First-principles data

compound & space group & system & theory & remark & computed E$_{g}$ [eV] & lab value \\
\hline
6H-silicon carbide & - & - & HSE06@PBE & - & 2.94 & band gap = 3.05 eV (6H, 298 K) \\
AlGaO3 & Pnma & on the lattice of ScGaO3 & HSE03 & - & 3.20 & AlGaO3 (alloy, R-3c): band gap = 6.45 eV (film, XPS energy-loss onset) \\
ordered In$_{0.75}$Al$_{0.25}$As & Cm, No. 8 & -1% uniaxial strain along [100] & PBE & doubtful: the gap is so narrow that the bands may be crossed or inverted & 0.03 & - \\
aluminum phosphide & P6$_{3}$mc, No. 186 & on the lattice of AlAs & HSE06@PBE & - & 2.71 & unstrained AlP (zincblende, F-43m): band gap = 2.41 eV (298 K, indirect) \\